Measurements on YSi2 (P6/mmm) find a volume of 17.53 Å³/atom (diffraction). We ran DFT (PBEsol) on hexagonal YSi₂ and found that its mean atomic volume is 18.6 Å^3/atom.
When PtCoCuAl₂ (Cm, #8) is calculated with EAM (force field), the mean atomic volume is 14.7 Å^3/atom.
We ran DFT (PBEsol) on Sr3CaS4 (P4/mmm) and found that its mean atomic volume is 25.6 Å^3/atom.
When Nb₂SnSSe₅ (P3m1, #156) is calculated with HSE06+D3(BJ), the mean atomic volume is 21.1 Å^3/atom.
When Ca₂La₄Sn₂ON (I4/mmm, #139) is calculated with WC, the mean atomic volume is 24.7 Å^3/atom.
We ran SCAN+rVV10 on HfTeSe (C2/m, #12) (at a pressure of 4 GPa) and found that its mean atomic volume is 25.2 Å^3/atom.
We ran PET-OMat-S (machine-learned potential) on AgBSSe (I212121) and found that its mean atomic volume is 17.8 Å^3/atom.
We ran PBEsol+D3(BJ) on ordered ZnS₀.₂₅Te₀.₇₅ (R3m, #160) and found that its mean atomic volume is 24.8 Å^3/atom.
We ran DFT (LDA) on Se₂F (C2/m, #12) and found that its mean atomic volume is 17.7 Å^3/atom.
We ran vdW-DF-cx on TiPtNiZn (I-4m2, #119) (under uniaxial strain of -1.5% in the [100] direction) and found that its mean atomic volume is 13.4 Å^3/atom.
When SrCaCoAl (Cm, #8) is calculated with HSE12, the mean atomic volume is 29.3 Å^3/atom.
When In₂AlSb₃ (P3m1, #156) is calculated with DFT (PBEsol), the mean atomic volume is 32.7 Å^3/atom.